WGeO4 in P2_13 by PBE => ΔH_f -1.81 eV per atom
Li2AgSbBr6 in Fm-3m by PBEsol => electron band mass 0.26 m_e
LiTaO3 in R-3c, at 4 GPa by PET-MAD-S 1.6 (machine-learned potential) => V/N 10.3 Å^3/atom [lab value: LiTaO3 (R3c) at ambient pressure: volume 10.56 Å³/atom (diffraction)]
chalcopyrite copper gallium selenide, at 3 GPa by PBE => cell length a 5.588 Å, lattice constant c 11.09 Å, density ρ 5.585 g/cm3, average distance from each atom to its closest neighbor 2.403 Å, shortest Ga–neighbor distance in the first coordination shell 2.436 Å, distance from Ga to its farthest first-shell neighbor 2.436 Å [lab value: CuGaSe2 (chalcopyrite, I-42d) at ambient pressure: a = 5.618, c = 11.01 Å (298 K), density 5.56 g/cm³]
Pb2TiSnO6 in Pmm2, ε_biax = +2% in the (100) plane by MACE-MPA-0 (machine-learned potential) => V/N 14.1 Å^3/atom
ZnHfO3 in Cm by r2SCAN => electron band mass 0.40 m_e
LuNbSe6 in Pm, at 4 GPa by LDA => DOS near E_F (about ±0.2 eV) 0.261 states/eV per atom
InGa3Se3S in P3m1, ε_biax = +1% in the (0001) plane by LDA => hole effective mass (harmonic mean over directions) 0.174 m_e
SnGeSeTe in Pmn2_1, under uniaxial strain of -0.75% in the [100] direction by rev-vdW-DF2 => calculated electronic band gap 0.24 eV
Mg4CdSnO6 in P-3m1 by PBEsol => V/N 11.0 Å^3/atom
Co2Ir in I4/mmm by PBEsol => cell length a 2.603 Å, lattice constant c 10.41 Å, density ρ 14.60 g/cm3, average distance from each atom to its closest neighbor 2.493 Å, shortest Ir–neighbor distance in the first coordination shell 2.566 Å, distance from Ir to its farthest first-shell neighbor 2.603 Å
SbVSe4 in P3m1 by r2SCAN+rVV10 => magnetization M 0.19 Bohr magnetons per atom
aluminium arsenate in I-4, -3% axial strain along [001] at fixed cross-section by PBEsol => ΔE vs. the undeformed cell 2.573 meV/atom, applied uniaxial stress (σ > 0 for tension) -1.299 GPa
MnP-type chromium arsenide by PBE => highest spin magnetic moment among all atomic sites 2.697 μB [lab value: ordered moment 1.7 μB (MnP type, for Cr)]
vanadium diselenide, two-dimensional (2D) nanosheet, strained +1.6% along both in-plane axes by PBE (remark: not the ground state) => WF 5.06 eV
Li2Be2GeS in P4mm by mBJ => hole effective mass (harmonic mean over directions) 0.489 m_e
Au2AgIn2 in P3m1, +1.5% biaxial strain in the (0001) plane by r2SCAN+D3(BJ) (remark: doubtful) => DOS near E_F (about ±0.2 eV) 0.338 states/eV per atom
TiWN2 in P-6m2 by PBE => DOS near E_F (about ±0.2 eV) 0.213 states/eV per atom, mean Fermi speed 2.382 10⁵ m/s
HfTi3Si8 in Amm2, ε_biax = -3% in the (100) plane, all other strains zero by PBE => DOS near E_F (about ±0.4 eV) 0.262 states/eV per atom, ΔE vs. the undeformed cell 26.71 meV/atom, mean in-plane normal stress in the tension-positive convention -10.08 GPa
4H-SiC in P63mc, +1% biaxial strain in the (0001) plane, other dimensions held by PET-OMAD-S (machine-learned potential) => ΔE vs. the undeformed cell 3.699 meV/atom, mean in-plane normal stress in the tension-positive convention 5.606 GPa
MgCr4O7 in C2/c by PBE+U => highest spin magnetic moment among all atomic sites 3.010 μB
Hf2S3Se in P3m1 by rVV10 => lowest ω_opt(Γ) (< 0 if imaginary) 22.37 1/cm
MgGe2SnO5 in P3m1 by SevenNet-l3i5 (machine-learned potential) (remark: doubtful: it includes the strain energy of another functional's geometry) => ΔH_f -1.35 eV per atom
zirconium titanate in I-4m2, ε_biax = +4.5% in the (001) plane by WC => V/N 13.3 Å^3/atom
CrNbN2 in R-3m by HSE06 => highest spin magnetic moment among all atomic sites 2.281 μB
CdZnSn2Sb4 in Fmm2 by PBE => calculated electronic band gap 0.00 eV
SnSi3O8 in C2/m, ε_biax = -3% in the (010) plane by GLLB-SC => calculated lowest direct bandgap 6.506 eV
MnTi2S2Se2 in C2/m by SevenNet-0 (machine-learned potential) => lowest ω_opt(Γ) (< 0 if imaginary) 76.25 1/cm
PbAl2ZrO6 in R32, keeping the BaAl2ZrO6 lattice by revTPSS => calculated electronic band gap 2.37 eV
nickel monoboride in P6_3/mmc, ε_biax = +3% in the (0001) plane by WC => DOS near E_F (about ±0.2 eV) 0.558 states/eV per atom, mean Fermi speed 3.689 10⁵ m/s
Pb4C3Ge in Amm2, ε_biax = -1% in the (010) plane by PET-MAD-S 1.6 (machine-learned potential) => V/N 21.8 Å^3/atom
Li2PdO2 in Immm, -1.5% uniaxial strain along [010] by MACE-MPA-0 (machine-learned potential) => V/N 10.7 Å^3/atom [lab value: unstrained Li2PdO2 (Immm): volume 10.41 Å³/atom (diffraction)]